| crystal | symmetry | case | lab value | method | theoretical VBM–CBM gap [eV] |
|---|---|---|---|---|---|
| antiperovskite InLa₃O | Pm-3m | uniaxially strained by +2.25% along [110], zero transverse strain | unstrained InLa3O (perovskite, Pm-3m): band gap 0 eV (a metal, no gap) | HSE06 | 0.00 |
| InAl4As4P | R3m | - | - | HLE17 | 1.42 |
| YLaO₂H₂ | P-4m2 | SL with (m, n) = (2, 2) | - | HSE06 | 4.41 |
| Zn₃CdS₄ | Amm2 | - | Cd0.25Zn0.75S (alloy, P63mc): band gap 3.2 eV (film, optical absorption) | mTASK | 3.56 |
| InS | R-3m | [11-20], [0001] shear strain component = +3% | unstrained InS (orthorhombic, Pnnm): band gap 1.9 eV | r2SCANh | 1.80 |
| SnThCs₂S₄ | P2/m | - | - | OFR2 | 1.27 |
| PbIn₂CaBr₆ | R3 | [0001] axis strained uniaxially by +3% | - | r2SCAN+SOC | 2.70 |
| Cu2TeI6 | R-3 | - | - | r2SCAN+D3(BJ) | 1.21 |
| Al₂GaLa₂Ge | P-6m2 | (0001)-plane biaxial strain: -0.5% | - | r2SCAN+SOC | 0.00 |
| Mg2InN | R-3m | - | - | r²SCAN | 0.00 |
| r-BN | R3m | +0.75% biaxial strain in the (0001) plane | unstrained BN (3-layer polytype, R3m): optical gap 5.95 eV (8 K, micro-photoluminescence) | LDA | 3.91 |
| ScLu₂Li₃Se₆ | P-31m | - | - | WC | 1.16 |
| GaZn₂LiSr | Imm2 | - | - | HSE06 | 0.00 |
| MgK₂GeTe₄ | I-42m | fixed K₂MgSnTe₄ cell | - | HSE06 | 1.55 |
| IrCu₂Ti | P4mm | fixed TiCu₂Al cell | - | LDA | 0.00 |
| SiSSe | I212121 | - | - | M06-2X | 5.88 |